filled skutterudite SmFe4P12: calculated and measured properties

Lattice constant a. Calculations give 7.796 Å with DFT-PBE. Measurements give 7.799 Å (X-ray diffraction).